Calculated properties

1. TlSe-type thallium indium telluride: DFT (PBEsol) V/N 31.5 Å³/atom [observed: volume = 32.28 Å³/atom (diffraction)]
2. SrAuSb [P63/mmc]: DFT-LDA V/N 26.4 Å³/atom [observed: volume = 27.40 Å³/atom (diffraction)]
3. rock-salt SrSe [Fm-3m], +1.5% uniaxial strain along [001]: optB86b-vdW V/N 30.7 Å³/atom [observed: unstrained SrSe (Fm-3m): volume = 30.23 Å³/atom (diffraction)]
4. gray tin (elemental tin): r2SCAN meta-GGA V/N 35.4 Å³/atom [observed: volume = 34.19 Å³/atom (diffraction)]